Simulation summary

1. cubic MnTi2O4: PBE μ_0M_s 0.49 T, magnitude of the spin polarization at the Fermi level 42 %, ferromagnetic stabilization energy relative to the lowest competing magnetic order 39 meV per magnetic atom
2. SiBrF3 (P21): r2SCAN+rVV10 volume 18.7 Å³ per atom
3. ScPd2Sb(110) surface (Fm-3m, cubic): r2SCAN+rVV10 surface energy per unit area 1.23 J/m^2
4. Ba4NF5 (P2/m, monoclinic): HSE06 volume 21.3 Å³ per atom
5. CoFeSe4 (P2_1/c, monoclinic): r2SCAN+rVV10 net magnetization 0.17 μ_B/atom
6. LaIrB (P4/nmm, tetragonal), nonmagnetic calculation: PBE volumetric mass density 9.29 g/cm³, cohesion energy 6.47 eV per atom, total density of states (TDOS) at E_F 0.80 per eV per atom
7. Fe5Sb4 (P6_3/mmc, hexagonal): r2SCAN volumetric mass density 7.99 g/cm³, formation energy with respect to competing phases 128 meV/atom, cohesion energy 3.59 eV per atom, total density of states (TDOS) at E_F 0.52 per eV per atom
8. Ta2N (P-31m), no spin: PBE formation energy -0.91 eV per atom [experiment: Ta2N (P-31m): formation enthalpy = -270.7 kJ/mol (298.15 K, combustion bomb calorimetry)]